Calculated properties

[revPBE] In₂GaTe₂Se (112̄0) surface (P3m1, trigonal), 6.3 Å thin film: E_vac − EF = 4.3 eV
[PBEsol] GeSSe (C2, monoclinic), neutral interstitial Li atom, 36-atom cell, chemical potentials of the pure elements: formation energy = -1.0 eV
[PBEsol] ordered SnS₁.₅Te₀.₅ (R3̄m, rhombohedral), P replacing Te, on 1 of 4 sublattice sites: length of lattice vector a = 7.669 Å, lattice parameter c = 17.62 Å, average bond length at the dopant site (3 nearest neighbors) = 2.586 Å, change in average atomic volume = -2.171 %
[PBEsol] AgAl₅ (100) surface (C2/m, monoclinic), 14.0 Å thin film: surface energy per unit area = 1.0 J/m2
[HSEsol] MgO (110) surface, 13.5 Å thin film: ionization potential (IP) = 5.8 eV; vs observed: MgO (Fm-3m): ionisation energy = 9.1 eV (UPS)
[PBE] ordered Ge₀.₀₆₂₅Si₀.₉₃₇₅ (Cm, monoclinic), neutral Si monovacancy (site 14 of 15), calculated in a cell of 48 atoms: calculated occupied-unoccupied gap = 0.000 eV
[r2SCAN] ordered W₀.₆Mo₀.₄ (001) surface (C2/m, monoclinic), 5.0 Å thin film: average nearest-neighbor distance = 2.596 Å, film thickness measured between the outermost atomic centers = 3.671 Å, minimum atomic pair distance r_min = 2.583 Å
[PBE] HgCdSeS (Pmm2): length of lattice vector a = 4.319 Å, unit cell dimension b = 4.313 Å, lattice parameter c = 6.097 Å, calculated density = 6.200 g/cm3, average nearest-neighbor distance = 2.615 Å, S–neighbour distance averaged over the 4 closest atoms = 2.600 Å
[PBE] In₆SbP₃As₂ (P3m1, trigonal): calculated band gap Eg = 0.0 eV
[PBE] ordered Ga₀.₇₅Al₀.₂₅P (Amm2, orthorhombic), neutral P monovacancy (next to 4 Ga), 32-atom cell, chemical potentials of the pure elements: formation energy = 3.4 eV
[SCAN] PbCSi₆ (R3m, rhombohedral): calculated band gap Eg = 0.0 eV
[PBEsol] rock-salt SnAs (001) surface (Fm3̄m, cubic), 17.1 Å thin film (remark: doubtful): N(E) within ~0.2 eV of EF = 0.500 states/eV per atom
[r2SCAN] HfO₂ (001) surface (Pbca, orthorhombic), 15.1 Å thin film: average nearest-neighbor distance = 2.052 Å, film thickness measured between the outermost atomic centers = 14.35 Å, minimum atomic pair distance r_min = 1.947 Å
[HSE06] ScAlN2 (P3m1), (11-20) surface, 10.0 Å film: calculated band gap Eg = 3.2 eV
[PBE+D3(BJ)] LaYGeI₂ (R3m, rhombohedral), atomically thin sheet, 2-layer slab (remark: doubtful): ionization potential (IP) = 4.8 eV
[LDA] L12 Ni₃Fe (111) surface (Pm3̄m, cubic), 4.1 Å thin film: N(E) within ~0.2 eV of EF = 1.261 states/eV per atom, largest local magnetic moment (spin contribution) = 2.808 Bohr magnetons
[PBEsol] In3Al2P5 (I-4m2), (100) surface, 6.1 Å film: surface energy per unit area = 0.9 J/m2
[PBE] MnFeNi (112̄0) surface (P3m1, trigonal), 4.9 Å thin film (remark: doubtful): N(E) within ~0.2 eV of EF = 1.714 states/eV per atom
[PBE] TiNbSi₄ (110) surface (F222, orthorhombic), 8.3 Å thin film: N(E) within ~0.2 eV of EF = 0.464 states/eV per atom
[PBEsol] ordered Si₀.₃₇₅Ge₀.₆₂₅ (P4̄3m, cubic), Ga replacing Si, 8.33% Ga doping: length of lattice vector a = 5.596 Å, average bond length at the dopant site (4 nearest neighbors) = 2.437 Å, change in average atomic volume = 0.439 %
[HSE06@PBE] Cs₂PtC₂ (112̄0) surface (P3̄m1, trigonal), 8.6 Å thin film: ionization potential (IP) = 2.8 eV
[PBEsol] ordered Ga₀.₂Al₀.₈P (112̄0) surface (R3m, rhombohedral), 3.9 Å thin film: average nearest-neighbor distance = 2.291 Å, film thickness measured between the outermost atomic centers = 2.327 Å, minimum atomic pair distance r_min = 2.282 Å
[MS2] rock-salt GeS (Fm-3m): mean atomic volume = 20 Å³/atom; vs observed: GeS (Pnma): volume = 20.54 Å³/atom (diffraction)
[r²SCAN+rVV10] WMoTe4 (P-6m2), Fe substituting for Mo, 1 in 4: total spin magnetic moment of the cell = 2.001 Bohr magnetons, largest local magnetic moment (spin contribution) = 2.717 Bohr magnetons
[PBEsol] Ba₂Sn (010) surface (Pnma, orthorhombic), 11.1 Å thin film: surface energy per unit area = 0.5 J/m2
[HSE06] GaVC₂ (112̄0) surface (P6₃mc, hexagonal), 8.2 Å thin film: calculated band gap Eg = 1.1 eV
[r2SCAN] chalcopyrite CdSiAs2 (I-42d), Ag substituting for Cd, 1 in 8: substitutional energy = 1.2 eV
[PBE] Al2Ga2P3As (Amm2): E_mix (ref. Ga₄P₃As and Al₄P₃As, both Amm2) = 2.345 meV per atom
[r2SCAN] SnGe3Si2N8 (Pm): length of lattice vector a = 7.936 Å, unit cell dimension b = 3.076 Å, lattice parameter c = 8.065 Å, interaxial angle β in the conventional cell = 119.2 °
[PBE] Sn2H, sheet: EA = 4.3 eV
[MACE-MPA-0 (machine-learned potential)] SnTiO4 (Pmmm): heat of formation = -2.5 eV atom⁻¹
[PBE] PdPt₃Al₃Ge (P1, triclinic) (remark: doubtful: it includes the strain energy of another functional's geometry): heat of formation = -0.8 eV atom⁻¹